First-principles data

When PtPd2 [P-3m1] (+1% biaxial strain in the (0001) plane) is calculated with SevenNet-0 (machine-learned potential), the frequency of the lowest Γ-point optical mode (negative values denote imaginary frequencies) is 61.15 cm^-1.
We ran r2SCAN+SOC on intermetallic Sc2ZrPdPt2 [C2/c, monoclinic] and found that its DOS near E_F (about ±0.4 eV) is 0.468 states/eV per atom.
We ran r2SCAN+D3(BJ) on MgGeP2 [I-42d] (+2.4% uniaxial strain along [001]) and found that its frequency of the lowest Γ-point optical mode (negative values denote imaginary frequencies) is 111.9 cm^-1, its average high-frequency dielectric constant is 8.385 and its n_avg (long-wavelength limit, mean over directions) is 2.896.
When Rb2Ba2BiSb (rubidium barium bismuth antimonide) [P-4m2, tetragonal] is calculated with DFT (r2SCAN) (remark: without LO-TO splitting), the highest phonon wavenumber at q = 0 (without LO–TO splitting) is 109 cm^-1.
When TiZrVSe6 (titanium zirconium vanadium selenide) [R3, rhombohedral] is calculated with optB88-vdW (remark: doubtful: it includes the strain energy of another functional's geometry), the formation enthalpy is -1.10 eV/atom.
When intermetallic CaLaTi4Ir6 [I4/mmm, tetragonal] is calculated with DFT (PBEsol), the longitudinal sound velocity v_l (polycrystalline) is 4.602 km s⁻¹, the transverse acoustic velocity v_T in polycrystalline form is 2.393 km s⁻¹ and the Θ_D (elastic) is 313.6 K.
We ran r2SCAN+D3(BJ) on YInS3 (yttrium indium sulfide) [Cmc21, orthorhombic] and found that its hole eff. mass (directional harmonic avg.) is 0.647 m₀.
We ran DFT (PBEsol) on intermetallic SrMgAgZn [R3m, rhombohedral] and found that its intrinsic resistivity at 300 K is 13.0 μΩ·cm.
When V3C (vanadium carbide) [Cmcm, orthorhombic] is calculated with DFT (PBEsol), the cell volume per atom is 10.5 Å^3/atom.
When Hg2MgSeTe2 [Imm2] (at 3 GPa) is calculated with PBEsol+D3(BJ), the cell volume per atom is 29.0 Å^3/atom.
Measurements on Na3SbS4 (P-421c) find a volume of 23.39 Å³/atom (diffraction). We ran PET-OMAD-S (machine-learned potential) on Na3SbS4 [P-43m, cubic] and found that its cell volume per atom is 28.6 Å^3/atom.
When ordered MgS0.25Se0.75 [R3m, rhombohedral] is calculated with hybrid DFT (HSE06), the calculated electronic band gap is 3.66 eV.
We ran HSE06+BSE on Sr2TeI2 [P-3m1] (+2% biaxial strain in the (0001) plane) and found that its binding energy of the lowest zero-momentum exciton is 0.580 eV, its optical gap (lowest bright exciton) is 3.516 eV and its refractive index at λ = 589 nm from the Bethe–Salpeter equation is 2.364.
We ran HSE06+D3(BJ) on AgAuS2 [C2/m] (+2% uniaxial strain along [100]) and found that its ΔE vs. the undeformed cell is 0.677 meV per atom and its longitudinal stress in uniaxial tension (+) or compression (−) is 0.548 GPa.
We ran optB86b-vdW on intermetallic NiCu3Al4 [P4/mmm, tetragonal] and found that its formation enthalpy is -0.30 eV/atom.
When Ti2SiC [P4/mmm] (+0.5% uniaxial strain along [100]) is calculated with AM05, the DOS near E_F (about ±0.2 eV) is 0.221 states/eV per atom and the Fermi-surface average of v_F is 3.277 10⁵ m/s.
We ran HSE12s on intermetallic CaDyIr2Al [C2, monoclinic] and found that its cell volume per atom is 20.1 Å^3/atom.
When LuTaS4 [C2/c] (+1% uniaxial strain along [001]) is calculated with DFT (r2SCAN), the calculated smallest direct gap is 0.950 eV.
We ran TASK on LiAgPb2Br6 [R3] (remark: doubtful) and found that its hole eff. mass (directional harmonic avg.) is 3.242 m₀.
We ran DFT (r2SCAN) on Sr4Sb2O [I4mm, tetragonal] (remark: doubtful: two programs disagree under PBEsol) and found that its low-frequency dielectric constant is 22.7.
When intermetallic Ba2MgCu [R3m, rhombohedral] is calculated with MACE-MPA-0 (machine-learned potential) (remark: without LO-TO splitting), the highest phonon wavenumber at q = 0 (without LO–TO splitting) is 196 cm^-1.
When YSc2In2N5 (yttrium scandium indium nitride) [Cm, monoclinic] is calculated with MACE-MPA-0 (machine-learned potential), the bulk modulus B is 165 GPa.
When CaAg2Se2 (calcium silver selenide) [P-3m1, trigonal] is calculated with vdW-DF2, the C13 is 31.54 GPa, the C33 is 68.40 GPa, the C44 is 18.47 GPa, the Poisson's ratio (Hill) is 0.322, the longitudinal sound velocity v_l (polycrystalline) is 3.570 km s⁻¹ and the transverse acoustic velocity v_T in polycrystalline form is 1.829 km s⁻¹.
When MgZnSi2Sb2P2 [C2] is calculated with hybrid DFT (HSE06), the D_calc is 3.904 g cm⁻³, the ⟨d_NN⟩ is 2.411 Å, the unit-cell edge length a is 8.206 Å, the cell parameter along the b axis is 11.18 Å, the c is 5.761 Å and the angle between the a and c axes of the conventional cell is 133.4 degrees.